According to PBE, cristobalite-like BPO4 (remark: doubtful) has a hole effective mass (harmonic mean over directions) of 3.828 m_0.

At the PBEsol level, CuAu-ordered GaAlAs2 [P-4m2] (-2.4% uniaxial strain along [001]) shows a Hill-averaged shear modulus GH of 41.13 GPa, an aggregate Young's modulus Y (VRH) of 103.9 GPa, a C11 of 134.2 GPa, a C12 of 30.62 GPa and a C13 of 56.23 GPa.

According to PBEsol, fluorite-type AuGa2 (+2.4% axial strain along [001] at fixed cross-section) has a minimum optical phonon frequency ω_min at the Γ point (imaginary modes negative) of 130.4 cm-1, a ρph(300 K) in the ab plane of 10.25 μΩ·cm, a 300 K lattice-scattering resistivity along c of 9.673 μΩ·cm, an electron-phonon coupling constant λ of 0.535 and an electronic MFP λe (T = 300 K) of 10.85 nm. As measured, unstrained AuGa2 (Fm-3m) has a resistivity of 12.9 μΩ cm (293 K, quoted from Jan and Pearson) and a resistivity of 13 μΩ cm (295 K, quoted from Jan et al.). As measured, unstrained AuGa2 (fluorite, Fm-3m) has an electron–phonon coupling constant of 0.442 (single crystal, by McMillan's formula, from measured Tc, assuming mu* = 0.1).

According to PBEsol, SiSe2 [P3221] has a V/N of 24.7 Å³ per atom. As measured, SiSe2 (Ibam) has a volume of 28.28 Å³/atom (diffraction).

According to PBEsol, B1 MgS has a computed band-gap energy of 2.73 eV.

According to PET-MAD-S 1.6 (machine-learned potential), rhombohedral As2 K4 Zn1 [R-3m] (+1% (0001) biaxial strain) has a strain energy of 0.928 meV/atom and a ⟨σ∥⟩ (tension positive) of 0.400 GPa.

According to PBEsol, tetragonal Hg2 S1 Te1 [P-4m2] has a Hill-averaged shear modulus GH of 11.73 GPa, an aggregate Young's modulus Y (VRH) of 32.61 GPa, a maximum zone-centre vibrational frequency of the computational cell of 236.0 cm-1, a mixing enthalpy with respect to F-43m HgTe and F-43m HgS of 31.09 meV/atom, a Poisson's ratio (Voigt–Reuss–Hill average) of 0.390 and a longitudinal sound speed in the polycrystalline material of 2.886 km s⁻¹.

At the PBEsol level, monoclinic Li1 Na2 O6 Rh3 [C2/m] shows a theoretical density of 6.142 g/cm3, a mean nearest-neighbour distance of 2.111 Å, a lattice parameter a of 5.374 Å, a unit-cell parameter b of 9.302 Å, a lattice parameter c of 5.267 Å and an interaxial angle β in the conventional cell of 110.0 °.

According to PBEsol, Cl1 K1 (remark: without LO-TO splitting) has a maximum zone-center phonon frequency (no LO-TO splitting) of 142 cm-1. When it is measured, the highest zone-centre phonon is 145.4 cm⁻¹.

According to PBE+D3(BJ), cubic diamond (C) (+2% (001) biaxial strain, out-of-plane dimension fixed) has a strain energy of 15.67 meV/atom and a ⟨σ∥⟩ (tension positive) of 21.32 GPa.

At the PBEsol level, Heusler HfNi2Al [Fm-3m] shows a theoretical density of 9.845 g/cm3, a mean nearest-neighbour distance of 2.605 Å, a lattice parameter a of 6.017 Å and an average Ni-site bond length (8 nearest neighbors) of 2.605 Å. In the lab, it shows a = 6.081 Å (Cu2MnAl type).

According to PBEsol, CsCl-type MgLa has a V/N of 29.9 Å³ per atom. In the lab, it shows a volume of 31.29 Å³/atom (diffraction).

According to r2SCAN, Li2SiO3 [Cmc21] (remark: doubtful: it includes the strain energy of another functional's geometry) has a heat of formation of -2.78 eV per atom. Experimentally, it has a formation enthalpy of -1649.5 kJ/mol (orthorhombic, 298.15 K).

At the PBEsol level, cubic Au1 In2 [Fm-3m] (uniaxial strain ∥ [110]: +1%) shows a bulk resistivity at room temperature of 7.7 μΩ·cm. In experiments on unstrained Au1 In2 (Fm-3m), the resistivity is 6.3 μΩ cm (273 K).

According to PBEsol, hexagonal MoP (at 2 GPa) has a ρph(300 K) in the ab plane of 11.16 μΩ·cm, a 300 K lattice-scattering resistivity along c of 8.065 μΩ·cm, an electron-phonon coupling constant λ of 0.264 and an electronic MFP λe (T = 300 K) of 11.52 nm.

According to PBE, In2BP3 [I-4m2] (remark: doubtful: the gap is so narrow that the bands may be inverted) has a hole effective mass (harmonic mean over directions) of 0.144 m_0.